DFT results

We ran DFT (r2SCAN) on hexagonal trivanadium tetrasulfide (V3S4) in P6_3/m and found that its cell volume per atom is 18.4 Å^3/atom. Experimentally, it has a volume of 16.91 Å³/atom (170 K, diffraction).

We ran r2SCAN+U on RbMnCl3·2H2O in P-1 and found that its cell volume per atom is 16.2 Å^3/atom. When it is measured, the volume is 16.31 Å³/atom (diffraction).